| crystal | symmetry | system | method | remark | result | expt. |
|---|---|---|---|---|---|---|
| GeSnS2Se2 | - | two-dimensional (2D) nanosheet, uniaxial Δa/a0 = -2.4%, with a the shortest lattice vector | LDA | - | E_vac − E_CBM 5.83 eV | - |
| Mg3Zn5O8 | P3m1 | P3m1-ordered, unlike-pair fraction 38% | GGA-PBE | doubtful: it includes the strain energy of another functional's geometry | enthalpy of formation -1.89 eV per atom | - |
| SnSiSe4 | C2 | -4.5% biaxial strain in the (010) plane | GGA-PBEsol | - | average volume per atom 28.8 Å³/atom | - |
| Pb2TiMnO6 | P4/mmm | uniaxial ε_[110] = -2.4%, ε⊥ = 0 | LDA | - | magnetization M 0.30 μ_B/atom | - |
| Lu2AsPO8 | I-4m2 | - | GGA-PBE | - | calculated E_gap 4.28 eV | - |
| monoclinic AlGaO3 | C2/m | - | HSE06@PBE | - | calculated smallest direct gap 5.364 eV | AlGaO3 (alloy, R-3c): band gap = 6.45 eV (film, XPS energy-loss onset) |
| TiTaSi2 | Pmm2 | - | r²SCAN | - | mean density of states in a window of roughly ±0.2 eV centred on EF 0.371 states/eV per atom; average vF 6.778 10⁵ m/s | - |
| K3BiNb2O9 | P4mm | - | SevenNet-0 (machine-learned potential) | - | wavenumber of the lowest-lying optical phonon at the Brillouin zone centre (negative if imaginary) -266.0 cm-1 | - |
| SnGeHf2O8 | Cmm2 | - | GGA-PBEsol | - | electron effective mass m* 0.39 mₑ | - |
| WMo4 | Fmmm | -1% biaxial strain in the (001) plane | GGA-PBE | - | calculated E_gap 0.00 eV | - |
| SnSiTe | P4/nmm | (001) plane strained biaxially by +0.8% | rVV10 | - | average volume per atom 26.8 Å³/atom | - |
| 19H-SiC | - | (10-10) plane strained biaxially by +1% | non-SCC DFTB (tight binding) | - | E_strain 3.135 meV atom⁻¹; average in-plane stress (σxx + σyy)/2 (tensile > 0) 4.580 GPa | - |
| TiWSi4 | Amm2 | -2% uniaxial strain along [100] | vdW-DF-C09 | - | mean density of states in a window of roughly ±0.2 eV centred on EF 0.588 states/eV per atom | - |
| CsBr2F | P4/mmm | - | GW (G₀W₀@PBE) | - | calculated E_gap 4.19 eV | - |
| Sr2AlTaO6 | P4/mmm | under +3.6% shear between [001] and [100] | GGA-PBE | - | E_strain 5.477 meV atom⁻¹; stress in shear 3.935 GPa | - |
| TiOSe | F-43m | lattice parameters set to ZrOSe values | GGA-PBEsol | - | wavenumber of the lowest-lying optical phonon at the Brillouin zone centre (negative if imaginary) -209.8 cm-1 | - |
| CuMnO2 | P-1 | [001] axis strained uniaxially by +1.5% | GGA-PBE | - | electron effective mass m* 0.95 mₑ | - |
| t-Te | - | [11-20] axis strained uniaxially by +1.5% | MACE-MPA-0+D3(BJ) (machine-learned potential) | doubtful: it relaxed to a cell whose proportions differ from the given one's by over 8% | wavenumber of the lowest-lying optical phonon at the Brillouin zone centre (negative if imaginary) 67.35 cm-1 | - |
| KNaGa2O4 | P1 | - | SevenNet-0 (machine-learned potential) | - | bulk modulus K 114 GPa | - |
| SrCuOS | Cmcm | - | PBE+U | - | mean density of states in a window of roughly ±0.2 eV centred on EF 0.178 states/eV per atom | - |
| Hf2ZrCN2 | Imm2 | - | WC | - | mean density of states in a window of roughly ±0.2 eV centred on EF 0.265 states/eV per atom | - |
| cubic perovskite PbSnO3 | Pm-3m | [001] axis strained uniaxially by +1% | GGA-PBEsol | - | crystallographic density Dx 9.128 g/cm^3; nearest-neighbor distance averaged over all atoms 2.206 Å; shortest Sn–X distance (X in the first shell) 2.033 Å; longest Sn bond length in the first coordination shell 2.058 Å; strain averaged over the two transverse directions -0.245 % | unstrained PbSnO3 (phase not stated): density = 8.1 g/cm³ |
| rock-salt InN | Fm-3m | - | LDA | - | bulk modulus K 190 GPa | bulk modulus = 170 GPa (rocksalt) |
| Mg7Dy10Eu3Fe4 | R3m | - | PBE+U | - | average volume per atom 26.6 Å³/atom | - |